Simulation summary

Calculations on cubic TaBiBa2O6 (space group Fm-3m, no. 225) with r2SCAN-L yield an average volume per atom of 16.0 Å³/atom.
Calculations on monoclinic BiPbZnSb (space group Cc, no. 9) with r2SCAN meta-GGA yield an average volume per atom of 34.5 Å³/atom.
With DFT (PBEsol), we obtain for rhombohedral Al7P4Sb3 (space group R3m, no. 160) an average volume per atom of 23.9 Å³/atom.
Measurements on unstrained TiMgO3 (R-3) find a volume of 10.25 Å³/atom (diffraction). Calculations on LiNbO3-type TiMgO3 (space group R3c, no. 161) (+2% uniaxial strain along [11-20]) with PET-OMat-S (machine-learned potential) yield an average volume per atom of 10.6 Å³/atom.